Formula; Symmetry; System; Theory; Calculated direct band gap [eV]; observed
c-BAs; -; +1.6% biaxial strain parallel to (111), zero out-of-plane strain; GFN1-xTB (tight binding); 3.252; unstrained BAs (zinc blende, F-43m): smallest direct gap 4.12 eV (300 K, spectroscopic ellipsometry)
zinc blende BeS; No. 216; under uniaxial strain of -3% in the [111] direction; DFT-PBE; 5.306; -
α-BeSO4; -; -; hybrid DFT (HSE06); 9.210; -
2H-AlN; -; under uniaxial strain of -1.5% in the [11-20] direction; hybrid DFT (HSE06); 5.652; unstrained AlN (wurtzite, P63mc): band gap 6.2 eV (298 K)
hexagonal LiO; P63/mmc; at 6 GPa; HSEsol; 4.486; LiO (P63/mmc) at ambient pressure: optical gap 3.0 eV (powder, 295 K, UV/Vis diffuse reflectance)
BaMg2As2; No. 164; fixed BaMg2Sb2 cell; DFT-PBE; 0.823; -
CdCl2; R-3m; +0.8% uniaxial strain along [11-20]; DFT (LDA); 3.260; unstrained CdCl2 (R-3m): band gap 6.4 eV (single crystal, near-normal-incidence reflectance)
Rb2Te; No. 225; fixed Rb2Se cell; PBE0@PBE; 4.220; -
BaAlGeH; No. 156; under uniaxial strain of +1.6% in the [0001] direction; PBE0@PBE; 2.163; -
cubic antiperovskite Sr3NSb; -; -; WC; 0.212; optical gap 1.15 eV (at an unstated temperature, by diffuse reflectance, on a powder)
ZnO; F-43m; +3% biaxial strain in the (111) plane; rSCAN; 1.013; unstrained ZnO (zinc blende, F-43m): band gap 3.27 eV
rock-salt CaS; Fm-3m; -; DFT-PBEsol; 3.003; smallest direct gap 5.34 eV (NaCl type, single crystal, 2 K, direct gap at X point)
K2S; No. 225; -; DFT-PBEsol; 2.602; -
SnCN2; No. 166; -; r²SCAN+rVV10; 1.634; -
fluorite CdF2; Fm-3m; -; GW (G0W0 from PBE); 6.144; smallest direct gap 8.7 eV
ordered ZnS0.5Te0.5; No. 115; +3% biaxial strain parallel to (001); LAK; 1.646; -
antifluorite K2PtCl6; -; -; SCAN; 2.167; -
ordered Ga0.5Al0.5N; No. 123; P = 5 GPa; GW (G0W0 from PBEsol); 3.792; -
rutile GeO2; No. 136; +4.5% biaxial strain parallel to (100); DFT (r2SCAN); 1.534; unstrained GeO2 (rutile, P42/mnm): band gap 4.68 eV (10 K, optical absorption)
ordered AlP0.5Sb0.5; No. 115; under uniaxial strain of +1.2% in the [110] direction; PBE0; 1.860; -
alpha-GaF3; -; -; DFT-PBEsol; 4.994; band gap 9.8 eV
antifluorite Na2Se; No. 225; -0.5% biaxial strain parallel to (111); GW (G0W0 from PBE); 3.575; -
Sr3NBi; No. 221; -; GW (G0W0 from PBE); 0.536; band gap 0.89 eV (powder, diffuse reflectance)
ordered Sc0.5Al0.5N; No. 166; -; hybrid DFT (HSE06); 3.921; -
CaWO4; I41/amd; -; DFT-PBEsol; 4.324; -
B2PSb; R3m; +3% biaxial strain in the (0001) plane; revPBE+D3(BJ)+SOC; 1.089; -
FeAs2; Pnnm; at 10 GPa; hybrid DFT (HSE06); 1.665; -
rock salt CsCl; -; -; GW (G0W0 from PBE); 7.599; CsCl (Pm-3m): band gap 8.3 eV
Li3Sb; No. 225; uniaxial strain ∥ [110]: +1.6%, transverse dimensions constant; PBE0@PBE; 3.608; Li3Sb (Fm-3m): smallest direct gap 3.1 eV (film, optical)
MgPbSe2; No. 166; -; PBE0@PBE; 1.880; -
wurtzite ZnS; -; +0.8% biaxial strain parallel to (0001); HSE03; 3.306; unstrained ZnS (P63mc): band gap 3.87 eV
cubic InP; No. 216; -; GW (G0W0 from PBE); 1.199; band gap 1.34 eV (298 K)